r²SCAN run on Ti4InN [Cmcm] finished: volume per atom = 15 Å³ per atom
r²SCAN run on Y3Fe2 [P4/mbm] finished: volume per atom = 24 Å³ per atom
r²SCAN run on BiGaO3 [Pnma] finished: volume per atom = 12 Å³ per atom
r²SCAN run on HfRh2Si2 [I4/mmm] finished: volume per atom = 15 Å³ per atom
r²SCAN run on Ca2TiPd3As4 [P-4m2] finished: volume per atom = 19 Å³ per atom
r²SCAN+rVV10 run on K4CeDy3S8 [R-3m] finished: volume per atom = 26 Å³ per atom
r²SCAN+rVV10 run on C30H24CoN8O10 [P-1] finished: volume per atom = 9 Å³ per atom
r²SCAN+rVV10 run on Rb4Tb3BiS8 [R-3m] finished: volume per atom = 27 Å³ per atom
r²SCAN run on BaCo2Si2 [I4/mmm] finished: volume per atom = 19 Å³ per atom
r²SCAN+rVV10 run on K3PbMg2Cl9 [P-3m1] finished: volume per atom = 28 Å³ per atom
r²SCAN+U run on LiMnPO4·H2O [Pna21] finished: volume per atom = 11 Å³ per atom
r²SCAN run on Ca2MnNi4Ge3 [P-4m2] finished: volume per atom = 16 Å³ per atom
r²SCAN run on SrFe4Ge6 [I-42m] finished: volume per atom = 16 Å³ per atom
r²SCAN run on HoAu3Al7 [R-3c] finished: volume per atom = 18 Å³ per atom [observed: volume 17.58 Å³/atom (diffraction)]
r²SCAN+rVV10 run on BaPb5Br12 [C2/m] finished: volume per atom = 36 Å³ per atom
r²SCAN+U+rVV10 run on AgNiF2 [R-3m] finished: volume per atom = 15 Å³ per atom
r²SCAN+rVV10 run on KCe2S6 [Immm] finished: volume per atom = 25 Å³ per atom
r²SCAN run on Y2Ni3Cu [P63/mmc] finished: volume per atom = 15 Å³ per atom
r²SCAN run on CaY2Au6 [P6/mmm] finished: volume per atom = 22 Å³ per atom
r²SCAN run on Sr3Cu2In9 [Immm] finished: volume per atom = 26 Å³ per atom
r²SCAN run on Ba3In4Ge2 [C2/m] finished: volume per atom = 33 Å³ per atom
r²SCAN run on Ba6Bi6O17 [Immm] finished: volume per atom = 17 Å³ per atom
r²SCAN run on CrNi6In [P4/mmm] finished: volume per atom = 12 Å³ per atom
r²SCAN+rVV10 run on CsRuHBr6 [P-1] finished: volume per atom = 30 Å³ per atom